Cd2Zn2PbGeO8 (space group Pmm2), +1.5% shear strain between [100] and [010] by PBE -> ⟨d_NN⟩ 2.028 Å, distance from lead to the closest atom in its first coordination shell 2.084 Å, maximum distance from Pb to its first-shell neighbors 2.262 Å
hexagonal Al2SeS (space group No. 187) by rev-vdW-DF2 -> formation energy per atom -0.9 eV/atom
rhombohedral Ga6AlP4As3 (space group No. 160) by GFN1-xTB (tight binding) -> volume 23 A^3/atom
rock-salt TiN (space group Fm-3m), +3.6% shear strain between [110] and [001] by PBEsol -> calculated E_g 0.0 eV [measured: unstrained TiN (rock-salt (B1), Fm-3m): band gap = 0 eV (a metal, no gap)]
tetragonal Mn2CuZn (space group No. 123) by revTPSS (remark: not the ground state) -> magnetic moment 1.8 Bohr magnetons per atom
tetragonal PbSi2C3 (space group No. 119) by PET-OMat-S (machine-learned potential) -> Hill shear modulus 108.2 GPa, VRH-averaged elastic modulus E 265.8 GPa, C11 359.9 GPa, C12 30.67 GPa, C13 104.6 GPa, C33 265.5 GPa
tetragonal VWO5 (space group No. 107), at a pressure of 20 GPa by r²SCAN+rVV10 -> volume 14 A^3/atom
orthorhombic TaVS5 (space group No. 38) by PBE -> magnetic moment 0.1 Bohr magnetons per atom
trigonal GeSi3 (space group No. 156) by PET-MAD-S 1.6 (machine-learned potential) -> volume 21 A^3/atom
cubic InF3 (space group No. 221), (001)-plane biaxial strain: -3.6% by MACE-MPA-0 (machine-learned potential) -> volume 17 A^3/atom [measured: unstrained InF3 (R-3c): volume = 15.19 Å³/atom (diffraction)]
orthorhombic Ti6Co3Al7 (space group No. 25), at a pressure of 15 GPa by PBE -> maximum distance from Al to its first-shell neighbors 2.831 Å, dilatation ΔV/V -9.254 %
cubic Zn3HgTe4 (space group No. 215), ordered P-42m structure by Stillinger-Weber (force field) -> ΔE relative to the P-43m configuration 0.000 meV per atom
trigonal InGaS2 (space group No. 164), (0001)-plane biaxial strain: -0.75% by PBE+D3(BJ) -> volume 24 A^3/atom
delta-Ni2Al3 (space group P-3m1) by PET-OMat-S (machine-learned potential) -> volume 14 A^3/atom
SnGeSi (space group Imm2), +0.8% biaxial strain in the (100) plane by PBE -> density of states within about 0.2 eV of the Fermi energy 0.089 states/eV per atom, strain energy per atom 1.247 meV per atom, mean in-plane normal stress in the tension-positive convention 0.920 GPa
tetragonal ZrHfN2 (space group No. 123) by PET-MAD-S 1.6 (machine-learned potential) -> Hill shear modulus 129.3 GPa, VRH-averaged elastic modulus E 323.9 GPa, C11 379.7 GPa, C12 199.1 GPa, C13 75.79 GPa, C33 504.4 GPa